Calculated properties

Within PET-OMAD-S (machine-learned potential), LaAg2PS4 in C2/m (remark: without LO-TO splitting) is found to have a highest phonon wavenumber at q = 0 (without LO–TO splitting) of 283 cm-1.
SrSnO2 in P4mm was studied in PBE+D3(BJ) (remark: without LO-TO splitting), where its highest phonon wavenumber at q = 0 (without LO–TO splitting) equals 362 cm-1.
Within SevenNet-0 (machine-learned potential), Li2Na2TeSe in R3m (remark: without LO-TO splitting) is found to have a highest phonon wavenumber at q = 0 (without LO–TO splitting) of 248 cm-1.
Within vdW-DF-C09, zinc-blende CdSe in F-43m (remark: without LO-TO splitting) is found to have a highest phonon wavenumber at q = 0 (without LO–TO splitting) of 181 cm-1. As measured, it has a zone-centre TO phonon of 169 cm⁻¹ (zincblende, 300 K).
w-InN (+2% biaxial strain in the (10-10) plane) was studied in PBEsol (remark: without LO-TO splitting), where its highest phonon wavenumber at q = 0 (without LO–TO splitting) equals 543 cm-1. In experiments on InN (F-43m), the highest zone-centre phonon is 457 cm⁻¹ (film, Raman scattering).
WCrO6 (tungsten chromium oxide) in P4/mmm was studied in MACE-MPA-0 (machine-learned potential) (remark: without LO-TO splitting), where its highest phonon wavenumber at q = 0 (without LO–TO splitting) equals 701 cm-1.
Within PET-OMat-S (machine-learned potential), VRu2NbO8 (vanadium ruthenium niobium oxide) in Pm (remark: without LO-TO splitting) is found to have a highest phonon wavenumber at q = 0 (without LO–TO splitting) of 708 cm-1.
InGaTe2 (indium gallium telluride) in I4/mcm (+3.6% biaxial strain in the (001) plane, other dimensions held) was studied in PBEsol (remark: without LO-TO splitting), where its highest phonon wavenumber at q = 0 (without LO–TO splitting) equals 216 cm-1.
Within PET-MAD-S 1.6 (machine-learned potential), Cs5RbI6 in P2/m (remark: without LO-TO splitting) is found to have a highest phonon wavenumber at q = 0 (without LO–TO splitting) of 76 cm-1.
Within PBE, SnMg2SiO6 in R3 (remark: without LO-TO splitting) is found to have a highest phonon wavenumber at q = 0 (without LO–TO splitting) of 675 cm-1.
NaNbO3 in Amm2 was studied in PBEsol (remark: without LO-TO splitting), where its highest phonon wavenumber at q = 0 (without LO–TO splitting) equals 627 cm-1.
PbSnSe2 (lead tin selenide) in Pmm2 was studied in CHGNet 0.3.0 (machine-learned potential) (remark: doubtful; without LO-TO splitting), where its highest phonon wavenumber at q = 0 (without LO–TO splitting) equals 74 cm-1.
SrSi2 (strontium silicide) in P6/mmm was studied in PBE (remark: without LO-TO splitting), where its highest phonon wavenumber at q = 0 (without LO–TO splitting) equals 388 cm-1.
Within rigid-ion Morse (force field), MgZnO2 (magnesium zinc oxide) in R-3m (-1.5% biaxial strain in the (0001) plane, other dimensions held) (remark: without LO-TO splitting) is found to have a highest phonon wavenumber at q = 0 (without LO–TO splitting) of 734 cm-1.
Within PET-OMat-S (machine-learned potential), Mn2Ni4InGa intermetallic in R-3m (remark: without LO-TO splitting) is found to have a highest phonon wavenumber at q = 0 (without LO–TO splitting) of 238 cm-1.
NaAu2Ag2P4 (sodium gold silver phosphide) in P-3m1 was studied in PET-OMat-S (machine-learned potential) (remark: without LO-TO splitting), where its highest phonon wavenumber at q = 0 (without LO–TO splitting) equals 581 cm-1.
Cu3In3N2Bi2 in P4mm was studied in PET-OMat-S (machine-learned potential) (remark: without LO-TO splitting), where its highest phonon wavenumber at q = 0 (without LO–TO splitting) equals 463 cm-1.
Within PBEsol, LiBiO3 (lithium bismuth oxide) in R-3 (on the lattice of LiNbO3) (remark: without LO-TO splitting) is found to have a highest phonon wavenumber at q = 0 (without LO–TO splitting) of 607 cm-1.
Within LDA, gamma-AlTi (+2.4% biaxial strain in the (100) plane) (remark: without LO-TO splitting) is found to have a highest phonon wavenumber at q = 0 (without LO–TO splitting) of 295 cm-1.
ZnCdTe2 (zinc cadmium telluride) in P-4m2 (+3.6% biaxial strain in the (001) plane, other dimensions held) was studied in bond-order (force field) (remark: without LO-TO splitting), where its highest phonon wavenumber at q = 0 (without LO–TO splitting) equals 217 cm-1.
InAuP2 in P-4m2 was studied in PBE (remark: without LO-TO splitting), where its highest phonon wavenumber at q = 0 (without LO–TO splitting) equals 332 cm-1.
Within revPBE+D3(BJ), an ultrathin sheet of ZnCl2 (zinc chloride) (-2% biaxial strain in its plane) (remark: without LO-TO splitting) is found to have a highest phonon wavenumber at q = 0 (without LO–TO splitting) of 291 cm-1.
Ta4TiN5 in P-6m2 was studied in PET-OMat-S (machine-learned potential) (remark: without LO-TO splitting), where its highest phonon wavenumber at q = 0 (without LO–TO splitting) equals 613 cm-1.
TaSe2 in P63/mmc was studied in PBE+D3(BJ) (remark: without LO-TO splitting), where its highest phonon wavenumber at q = 0 (without LO–TO splitting) equals 273 cm-1.
Within PBE, ZnGa2 intermetallic in P4/mmm (remark: without LO-TO splitting) is found to have a highest phonon wavenumber at q = 0 (without LO–TO splitting) of 189 cm-1.
Within PBE, TiHf3O8 in C2/m (remark: without LO-TO splitting) is found to have a highest phonon wavenumber at q = 0 (without LO–TO splitting) of 779 cm-1.
GaCu2InO4 (gallium copper indium oxide) in C2/m was studied in MACE-MPA-0 (machine-learned potential) (remark: without LO-TO splitting), where its highest phonon wavenumber at q = 0 (without LO–TO splitting) equals 611 cm-1.
Pb2SSe in R-3m (+0.75% biaxial strain in the (0001) plane) was studied in PET-MAD-S 1.6 (machine-learned potential) (remark: without LO-TO splitting), where its highest phonon wavenumber at q = 0 (without LO–TO splitting) equals 187 cm-1.
Within PET-MAD-S 1.6 (machine-learned potential), ScGaAl2N4 in Pm (remark: without LO-TO splitting) is found to have a highest phonon wavenumber at q = 0 (without LO–TO splitting) of 742 cm-1.
BAlAsSb in R3m was studied in PET-OMat-S (machine-learned potential) (remark: without LO-TO splitting), where its highest phonon wavenumber at q = 0 (without LO–TO splitting) equals 583 cm-1.
Zn2Cd5SSe6 in R3m was studied in MACE-MPA-0 (machine-learned potential) (remark: without LO-TO splitting), where its highest phonon wavenumber at q = 0 (without LO–TO splitting) equals 260 cm-1.
Within PET-MAD-S 1.6 (machine-learned potential), HfTiC2 (hafnium titanium carbide) in P4/mmm (remark: without LO-TO splitting) is found to have a highest phonon wavenumber at q = 0 (without LO–TO splitting) of 640 cm-1.